{"formula": "WC-type molybdenum monophosphide", "xc": "DFT-PBEsol", "E_form [eV/atom]": -0.77}
{"formula": "SnGe", "sg": "Fmmm", "case": "+4.5% biaxial strain in the (001) plane", "xc": "DFT-PBE", "V/N [Å³/atom]": 24.6}
{"formula": "Zr2SiGeO8", "sg": "Pmmm", "xc": "DFT-PBEsol", "density [g/cm^3]": 5.221, "mean nearest-neighbour distance [Å]": 1.924, "a-axis length [Å]": 3.024, "b [Å]": 6.512, "lattice parameter c [Å]": 6.640, "average distance from the Zr site to its 6 nearest neighbors [Å]": 2.045}
{"formula": "MgCdHF3", "sg": "Cmcm", "case": "+1% biaxial strain in the (001) plane", "xc": "GLLB-SC", "directionally averaged hole effective mass (harmonic mean) [m₀]": 2.660}
{"formula": "In2GaSeS3", "sg": "P3m1", "case": "+1.5% uniaxial strain along [11-20]", "xc": "r2SCAN+D3(BJ)", "strain averaged over the two transverse directions [%]": -0.706}
{"formula": "SiO2", "sg": "Fd-3m", "case": "at 1.5 GPa", "xc": "PET-OMat-S (machine-learned potential)", "V/N [Å³/atom]": 17.1, "expt.": "SiO2 (Fd-3m) at ambient pressure: volume 15.04 Å³/atom (diffraction)"}
{"formula": "scheelite-type NaO4I", "sg": "I41/a", "case": "+3% biaxial strain in the (001) plane", "xc": "optB88-vdW", "me* [m₀]": 0.54}
{"formula": "ZrSnHf2Si2O12", "sg": "C2", "case": "-2% uniaxial strain along [010]", "xc": "PET-OMAD-S (machine-learned potential)", "total energy per atom referenced to zero strain [meV/atom]": 0.981, "uniaxial stress (tension positive) [GPa]": -0.742}